When HfPtS2Se2 in P-3m1 is calculated with BEEF-vdW, the average volume per atom is 24.9 A^3/atom.
When TaVMoP3 in Cm is calculated with DFT (PBEsol), the average volume per atom is 14.2 A^3/atom.
We ran DFT (PBEsol) on La2InAl in Fm-3m and found that its average volume per atom is 28.1 A^3/atom.
We ran DFT-LDA on Sn3PO4F3 in R3 and found that its average volume per atom is 14.8 A^3/atom. Experiment gives it a volume of 17.34 Å³/atom (diffraction).